[PBEsol] δ-NW in P-6m2: elastic modulus C13 = 282.1 GPa, elastic modulus C33 = 759.9 GPa, elastic modulus C44 = 130.1 GPa, Voigt-Reuss-Hill Poisson ratio ν_VRH = 0.303, longitudinal sound speed in the polycrystalline material = 6.353 km/s, polycrystalline transverse sound velocity = 3.378 km/s
[GLLB-SC] MgO4Zn3 in Cc, -2% (001) biaxial strain: theoretical band gap = 3.2 eV [experiment: Mg0.25Zn0.75O (alloy, wurtzite, P63mc): band gap = 3.8 eV (film, 300 K, optical absorption)]
[PBEsol] BGaP2 in P3m1, +0.8% (0001) biaxial strain: directional harmonic mean hole mass ⟨1/mh*⟩⁻¹ = 0.324 m₀, strain energy per atom = 1.540 meV/atom, mean biaxial stress (tension positive) = 2.009 GPa
[PBE] NbN in I41md, +1% biaxial strain in the (100) plane: strain energy per atom = 4.679 meV/atom, mean biaxial stress (tension positive) = 7.016 GPa
[MACE-MPA-0 (machine-learned potential)] MnSSeZn in P3m1, under biaxial strain of +1.6% in the (0001) plane, other dimensions fixed: strain energy per atom = 3.775 meV/atom, mean biaxial stress (tension positive) = 1.589 GPa
[GFN1-xTB (tight binding)] Mo4S3Se4Te in Cm, -0.8% axial strain in the [010] direction: electron effective mass = 0.80 m₀
[PBE+D3(BJ)] Bi2S3, sheet: ionization energy = 6.4 eV
[PET-OMAD-S+D3(BJ) (machine-learned potential)] AsBGaN in P-6m2, -1% axial strain in the [11-20] direction: lowest optical-branch frequency at the BZ center (negative for an imaginary mode) = -62.85 1/cm
[PBE] C6GeSi3 in Cm: formation energy per atom = 0.5 eV/atom
[TPSS] HfZr3C2Ge2 in Cmm2 (remark: doubtful: it includes the strain energy of another functional's geometry): formation energy per atom = -0.2 eV/atom
[PET-OMat-S (machine-learned potential)] galena (PbS) in Fm-3m (remark: without LO-TO splitting): highest-frequency Γ mode without LO–TO splitting = 41 1/cm [experiment: highest zone-centre phonon = 65.04 cm⁻¹ (300 K, zone-centre TO phonon)]
[LDA] FeSi-type RuSi, +1.5% axial strain in the [001] direction: strain energy per atom = 1.707 meV/atom, axial stress under uniaxial loading (tensile positive) = 2.824 GPa